First-principles data

Compound; Space group; Case; Theory; Remark; Result; lab value
MoVO2; R-3m; -; GGA-PBEsol; -; cell volume per atom 10 Å³/atom; -
ZrP2O6F2; P-3m1; +2% biaxial strain in the (0001) plane; B3LYP; -; calculated direct band gap 6.044 eV; -
LiO; P-62m; +1% uniaxial strain along [1-100]; optB88-vdW; -; cell volume per atom 8 Å³/atom; unstrained LiO (P63/mmc): volume = 8.37 Å³/atom (diffraction)
Au2InAsS4; P1; -; HLE17; -; electron effective mass m* 0.65 m0; -
Zn2NaRbSb2; P-3m1; -; PET-OMat-S (machine-learned potential); -; cell volume per atom 31 Å³/atom; -
Rb3KBr2Cl2F4; Amm2; -; r²SCAN; doubtful; reciprocal of the direction-averaged inverse hole effective mass 2.689 m0; -
LaYLuF3Br6; Cm; -; HSE06+D3(BJ); -; "reciprocal of the direction-averaged inverse hole effective mass 1.375 m0; G_VRH 15.45 GPa; aggregate Young's modulus Y (VRH) 38.61 GPa; highest Γ-point phonon frequency of the simulation cell 502.1 1/cm; alloy formation enthalpy from the C2/m parent compounds YLu2F3Br6 and La2YF3Br6 1.631 meV per atom; ν_VRH 0.249"; -
Be2LiNa3S4; Cm; -; optB88-vdW; doubtful: it includes the strain energy of another functional's geometry; alloy formation enthalpy from the Ibam parent compounds Na2BeS2 and Li2BeS2 13.88 meV per atom; -
Hf3ZrS8; P-3m1; -; r2SCAN+D3(BJ); -; lowest ω_opt(Γ) (< 0 if imaginary) 59.43 1/cm; -
Mn3Al2Hf; P4/mmm; +5.4% shear strain between [100] and [001]; GGA-PBEsol; -; calculated band-gap energy 0.0 eV; -
TaWMo2N4; Pmm2; -; GGA-PBEsol; without LO-TO splitting; highest-frequency Γ mode without LO–TO splitting 594 1/cm; -
SiCO4; P1; -; N12; -; electron effective mass m* 0.67 m0; -
ZrTiSe4; P2/m; -; rVV10; -; formation energy from the elements -1.2 eV atom⁻¹; -
PbSnTi6; Amm2; -; BEEF-vdW; -; cell volume per atom 18 Å³/atom; -
CuCs5As2; R-3m; -; PET-OMat-S (machine-learned potential); -; cell volume per atom 41 Å³/atom; -
MgS2; Pa-3; +1% biaxial strain in the (001) plane; G0W0+BSE; doubtful: the step to a band edge, which was taken from another method's bands, may not hold here; "optical gap (lowest bright exciton) 3.834 eV; BSE refractive index at 589 nm 2.331"; -